Simulation summary

## SrSn3 in Pm-3m
GGA-PBEsol results
volume: 27.4 Å^3/atom

## SnBr2 in Pnma
rev-vdW-DF2 results
remark: doubtful
electron effective mass: 0.92 m₀

## Ga2AlNSb2 in I-4m2, -2% biaxial strain in the (110) plane
GGA-PBE results
volume: 22.5 Å^3/atom

## Mg3Zn3W2N8 in Pm, -1.5% biaxial strain in the (001) plane
SevenNet-l3i5 (machine-learned potential) results
strain energy E_s: 3.221 meV per atom
half-trace of the in-plane stress tensor (compression negative): -2.664 GPa

## HfNI, 2D slab, +2% biaxial strain in its plane
GGA-PBEsol results
EA: 4.18 eV

## Fe2CoPt2Cu3 in Pmm2
PET-OMat-S (machine-learned potential) results
polycrystalline shear modulus in the Voigt-Reuss-Hill approximation: 64.24 GPa
E_VRH: 171.2 GPa

## Li2Ni3SbO8 in R-3m
r²SCAN results
magnetization M: 0.21 μ_B/atom

## Zn2SnGeO6 in R3, -0.8% biaxial strain in the (0001) plane
HSE06@PBE results
calculated E_g: 3.31 eV

## CSi3O8 in C2/m
GGA-PBE results
calculated density: 3.895 g/cm^3
mean nearest-neighbour (NN) spacing: 1.654 angstrom
lattice parameter a: 8.725 angstrom
unit-cell edge length b: 5.121 angstrom
lattice parameter c: 4.283 angstrom
cell angle beta (conventional cell): 92.24 °

## AgBSi in P63/mmc, at 5 GPa
LDA results
density of states within about 0.2 eV of the Fermi energy: 0.147 states/eV per atom

## InTe in P-6m2, +0.75% biaxial strain in the (0001) plane
r²SCAN results
electron effective mass: 0.08 m₀
measured: unstrained InTe (tetragonal, I4/mcm): electron mass 0.09 m_e

## Ca2TiPbO6 in P4/mmm
r²SCAN results
E_form: -2.47 eV atom⁻¹

## MoNBr in Cmmm, at 6 GPa
LDA results
density of states within about 0.2 eV of the Fermi energy: 0.723 states/eV per atom

## YbNb2O6 in P4/mmm
LAK results
remark: doubtful
electron effective mass: 0.44 m₀

## ordered Ge0.2Si0.8 in C2/m, +2% uniaxial strain along [010]
GGA-PBE results
volume: 21.3 Å^3/atom

## Pd2SeTe in P-6m2
LAK results
remark: doubtful: it includes the strain energy of another functional's geometry
E_form: -0.25 eV atom⁻¹

## Ga2Al2N3P in Cm
revPBE results
density of states within about 0.2 eV of the Fermi energy: 0.022 states/eV per atom

## BaHfN2 in R3m, +2.4% biaxial strain in the (0001) plane
PW91 results
strain energy E_s: 11.76 meV per atom
half-trace of the in-plane stress tensor (compression negative): 3.971 GPa

## VB in Fm-3m
RPBE results
DOS at the Fermi level: 0.275 states/eV per atom
⟨v_F⟩: 4.097 10⁵ m/s

## CuCrS2 in R3m, +1% biaxial strain in the (0001) plane
LAK results
maximum spin magnetic moment on a single atom: 3.052 μB
measured: unstrained CuCrS2 (R3m): ordered moment 2.37 μB (for Cr, by neutron diffraction)

## TiFeO3 in R3c, +1.5% biaxial strain in the (0001) plane
PET-OMat-S (machine-learned potential) results
volume: 11.0 Å^3/atom
measured: unstrained TiFeO3 (R-3): volume 10.53 Å³/atom (diffraction)

## nitratine (NaNO3) in R-3c, +0.75% biaxial strain in the (0001) plane
GGA-PBEsol results
volume: 12.5 Å^3/atom
measured: unstrained NaNO3 (R-3c): volume 12.28 Å³/atom (diffraction)

## LaYAl2O6 in I-42m
AM05 results
remark: doubtful: it includes the strain energy of another functional's geometry
E_form: -3.33 eV atom⁻¹

## LiCu3 in I4/mmm
LDA results
density of states within about 0.2 eV of the Fermi energy: 0.300 states/eV per atom
⟨v_F⟩: 8.948 10⁵ m/s